Calculated properties

crystal; symmetry; system; method; result; experimental value
O4 Ru1; C2/c; uniaxial [001] strain of -1.6%; r2SCAN+D3(BJ); "cell length a 9.152 Å; unit-cell parameter b 4.321 Å; unit cell dimension c 8.139 Å; D_calc 3.796 g/cm3; mean nearest-neighbor separation 1.688 Å; minimum first-shell distance around O 1.688 Å"; unstrained O4 Ru1 (monoclinic, C2/c): density = 3.29 g/cm³ (relative density)
cubic V4GaS8; -; -; DFT (PBE); "cell length a 9.727 Å; D_calc 3.825 g/cm3; mean nearest-neighbor separation 2.304 Å; minimum first-shell distance around S 2.303 Å; largest S–ligand distance in the first coordination shell 2.537 Å"; a = 9.661 Å (diffraction)
C4 Ge2 Si5 Sn1; P3m1; uniaxial [1-100] strain of -1.2%; DFT (PBE); "cell length a 3.382 Å; unit cell dimension c 17.46 Å; D_calc 4.313 g/cm3; mean nearest-neighbor separation 1.989 Å; minimum first-shell distance around Sn 2.128 Å; largest Sn–ligand distance in the first coordination shell 2.131 Å"; -
Ba1 S6 Sr1 Zr2; P-6m2; -; DFT (PBE); "cell length a 6.847 Å; unit cell dimension c 6.242 Å; D_calc 3.929 g/cm3; mean nearest-neighbor separation 2.733 Å; minimum first-shell distance around S 2.561 Å; largest S–ligand distance in the first coordination shell 2.561 Å"; -
As2 Br2 Ta1 V1; -; sheet; DFT (PBEsol); "cell length a 3.379 Å; unit-cell parameter b 5.834 Å; mean nearest-neighbor separation 2.523 Å; distance between the outermost atomic planes 3.375 Å; minimum first-shell distance around V 2.482 Å; largest V–ligand distance in the first coordination shell 2.585 Å"; -
Al2 Mg1 O6 Si1; P-3m1; under biaxial strain of -1.5% in the (0001) plane; PBE+D3(BJ); "cell length a 2.858 Å; unit cell dimension c 14.07 Å; D_calc 3.375 g/cm3; mean nearest-neighbor separation 1.792 Å; minimum first-shell distance around Al 1.692 Å; largest Al–ligand distance in the first coordination shell 1.776 Å"; -
MnNiAsBr; P3m1; at 12 GPa; DFT (PBEsol); "cell length a 3.384 Å; unit cell dimension c 5.931 Å; D_calc 7.578 g/cm3; mean nearest-neighbor separation 2.387 Å; minimum first-shell distance around Ni 2.299 Å; largest Ni–ligand distance in the first coordination shell 2.583 Å"; -
thortveitite-type In2Ge2O7; -; uniaxial [010] strain of -1%; DFT (PBEsol); "cell length a 6.680 Å; unit-cell parameter b 8.780 Å; unit cell dimension c 4.974 Å; D_calc 5.663 g/cm3; mean nearest-neighbor separation 1.821 Å; minimum first-shell distance around In 2.122 Å"; In2Ge2O7 (C2/m): a = 6.647, b = 8.773, c = 4.918 Å (300 K, X-ray diffraction, on the paper's own axes)